Computed values

rhombohedral Lu3O2NSe [R3m, no. 160] | r²SCAN | volume per atom: 15.5 Å^3/atom
rhombohedral RbAgBi2Se4 [R3m, no. 160] | r2SCAN+rVV10 | volume per atom: 29.5 Å^3/atom
trigonal TlFeSe2 [P3m1, no. 156] | r²SCAN | volume per atom: 27.6 Å^3/atom; vs experiment: TlFeSe2 (C2/m): volume = 25.75 Å³/atom (diffraction)
PuB2 [P6/mmm] | r²SCAN | volume per atom: 11.8 Å^3/atom; vs experiment: volume = 11.57 Å³/atom (diffraction)
Ba2SiO4 [P21/m] | GGA-PBE | volume per atom: 18.6 Å^3/atom; vs experiment: Ba2SiO4 (Pnma): volume = 15.84 Å³/atom (diffraction)
Y2Se2S [P21/m] | HSE | volume per atom: 28.0 Å^3/atom
LiYF4 [Cmcm] | GGA-PBE | volume per atom: 14.0 Å^3/atom; vs experiment: LiYF4 (I41/a): volume = 11.93 Å³/atom (diffraction)
cubic Ag3TaTe4 [P-43m, no. 215] | r2SCAN+rVV10 | volume per atom: 32.1 Å^3/atom
ScCo2Al [Fm-3m] | r²SCAN | volume per atom: 13.0 Å^3/atom
rhombohedral LiNbN2 [R-3m, no. 166] | r²SCAN | volume per atom: 10.4 Å^3/atom
B3 CaS | r2SCAN+rVV10 | volume per atom: 30.7 Å^3/atom; vs experiment: CaS (Fm-3m): volume = 23.03 Å³/atom (diffraction)
BaHfSe3 [Cmc21] | r2SCAN+rVV10 | volume per atom: 28.0 Å^3/atom
orthorhombic AlOF [Pmmn, no. 59] | r2SCAN+D4 | volume per atom: 9.8 Å^3/atom
rhombohedral RbRhSnBr6 [R3, no. 146] | vdW-DF-cx | volume per atom: 29.5 Å^3/atom
PdAs2O6 [P-31m] | r2SCANh | volume per atom: 10.5 Å^3/atom
trigonal HgScBr3 [P-3, no. 147] | r2SCAN+rVV10 | volume per atom: 30.2 Å^3/atom
hexagonal CeCuSn [P63mc, no. 186] | r²SCAN | volume per atom: 24.3 Å^3/atom; vs experiment: CeCuSn (P63/mmc): volume = 23.84 Å³/atom (diffraction)
monoclinic K3Mo2Cl12 [P2, no. 3] | r2SCAN+U+rVV10 | volume per atom: 27.1 Å^3/atom
orthorhombic KYZrS4 [Pmma, no. 51] | r2SCAN+rVV10 | volume per atom: 28.2 Å^3/atom
beta-Ga2O3 [C2/m] | r²SCAN | volume per atom: 10.5 Å^3/atom; vs experiment: volume = 10.44 Å³/atom (273 K, diffraction)
monoclinic NaNi3CoO5 [P2/m, no. 10] | r²SCAN | volume per atom: 9.2 Å^3/atom
rhombohedral CdReF6 [R-3, no. 148] | r²SCAN | volume per atom: 14.6 Å^3/atom
trigonal ordered Ga0.5Al0.5Te0.75Se0.25 [P3m1, no. 156] | r2SCAN+rVV10 | volume per atom: 29.2 Å^3/atom
trigonal V5F12 [P3, no. 143] | r2SCAN+U | volume per atom: 12.6 Å^3/atom